## Mo2Se2TeS, sheet
DFT-PBE results
vacuum work function: 4.92 eV

## PdTeS (Pca21)
DFT-PBEsol results
enthalpy of formation: -0.29 eV/atom

## L12 Fe$_3$Ni
MACE-MPA-0 (machine-learned potential) results
enthalpy of formation: 0.04 eV/atom

## ordered HgS$_{0.5}$Te$_{0.5}$ (P6$_3$mc, hexagonal), neutral Hg vacancy defect (v$_{\mathrm{Hg}}$) (next to 1 S and 3 Te), 32-atom supercell, referenced to the pure elements
DFT-PBEsol results
defect formation energy: 1.01 eV

## PtS$_3$Se$_3$Sn$_2$ (Cm, monoclinic)
rVV10 results
V/N: 23.7 Å3/atom

## MoN$_5$Ti$_4$ (C2/m, monoclinic), (100)-oriented surface, d$_{slab}$ = 17.2 Å
DFT-PBEsol results
surface energy γ: 2.91 J/m2

## ordered Hf$_{0.25}$Zr$_{0.25}$Ti$_{0.5}$O$_2$ (Cmm2, orthorhombic), N substitutional on O (N$_{\mathrm{O}}$) (site 2 of 4), 1 out of 16
DFT (LDA) results
a: 6.603 angstrom
unit-cell parameter b: 6.660 angstrom
unit cell dimension c: 6.153 angstrom
mean dopant–neighbour distance over the 3 closest atoms: 2.044 angstrom
ΔV$_{atom}$/V$_{atom}$: 0.854 %

## ZnO (F-43m), (110) surface, 4.9 Å film
PBE0@PBE results
electron affinity (EA): 3.91 eV
experiment: ZnO (P63mc): electron affinity 4.35 eV (approximate)

## Al$_4$Sr (I4/mmm, tetragonal), Cs substitutional on Sr (Cs$_{\mathrm{Sr}}$), 1 out of 5
revPBE results
remark: doubtful: it includes the strain energy of another functional's geometry
ΔE$_{sub}$: 1.98 eV

## CGePb$_2$ (R3m, rhombohedral)
DFT-PBE results
remark: doubtful: it includes the strain energy of another functional's geometry
enthalpy of formation: 1.01 eV/atom

## monoclinic hafnia, (010)-oriented surface, d$_{slab}$ = 10.3 Å
DFT-PBE results
VBM depth below vacuum: 3.64 eV

## rhombohedral bismuth (R-3m, rhombohedral), (11-20)-oriented surface, d$_{slab}$ = 11.3 Å
DFT-PBEsol results
remark: doubtful
average DOS within approximately ±0.2 eV of the Fermi level: 0.131 states/eV per atom

## Se$_4$SnTa (P2/m, monoclinic), sheet, thickness 1 layer
DFT (LDA) results
average DOS within approximately ±0.2 eV of the Fermi level: 0.451 states/eV per atom

## GeNiPt (Pmmn, orthorhombic)
vdW-DF-C09 results
average DOS within approximately ±0.2 eV of the Fermi level: 0.515 states/eV per atom

## ordered ZnSe$_{0.5}$Te$_{0.5}$ (P3m1, trigonal)
DFT-PBE results
electron effective mass m*: 0.08 m0

## TaNb3 (Fm-3m), (110) surface, 4.6 Å film
DFT-PBE results
remark: doubtful: it includes the strain energy of another functional's geometry
surface energy γ: 2.17 J/m2

## ordered AlSe$_{0.5}$S$_{0.5}$ (Pmn2$_1$, orthorhombic), (100)-oriented surface, d$_{slab}$ = 7.5 Å
DFT (r2SCAN) results
VBM depth below vacuum: 6.21 eV

## indium(III) antimonide-I, (110)-oriented surface, d$_{slab}$ = 9.2 Å
optB88-vdW results
remark: doubtful: it includes the strain energy of another functional's geometry
surface energy γ: 0.48 J/m2

## 2H-WTe2 (P63/mmc), sheet, 4 layers
HSE06@PBE results
remark: doubtful: the step to a band edge, which was taken from another method's bands, may not hold here
VBM depth below vacuum: 4.71 eV

## antimony(III) telluride (Pnma, orthorhombic)
PBE+D3(BJ) results
V/N: 31.6 Å3/atom
experiment: Sb2Te3 (R-3m): volume 31.24 Å³/atom (diffraction)

## FeNi$_3$, (111) film, t ≈ 8 Å, outermost Ni atoms replaced with Co
revPBE results
average DOS within approximately ±0.2 eV of the Fermi level: 0.933 states/eV per atom
largest atomic spin magnetic moment: 2.842 μ_B

## B4N3P (R-3m), sheet, 1 layer
DFT (LDA) results
remark: doubtful
electron affinity (EA): 3.14 eV

## Ga$_3$PSb$_2$ (Imm2, orthorhombic), (010)-oriented surface, d$_{slab}$ = 18.7 Å
r2SCAN+D3(BJ) results
VBM depth below vacuum: 4.71 eV

## Janus PtSSe (P3m1), sheet, 2 layers
DFT (r2SCAN) results
remark: doubtful
VBM depth below vacuum: 5.95 eV